formula	symmetry	case	functional	result	observed
tetragonal perovskite PbTiO3	-	-3.6% axial strain in the [100] direction	DFT-r2SCAN	calculated Eg 2.18 eV	-
La3Tl2	Immm	-	PET-OMAD-S (machine-learned potential)	largest normal-mode wavenumber at the simulation cell's Brillouin-zone center 120.8 cm-1	-
ScRhCu2	P4/mmm	-	DFT-r2SCAN	heat of formation -0.49 eV atom⁻¹	-
L12 Fe3Ga	Pm-3m	(001) plane strained biaxially by +2%	LAK	average volume per atom 13.0 Å3/atom	unstrained Fe3Ga (Pm-3m): volume 12.67 Å³/atom (diffraction)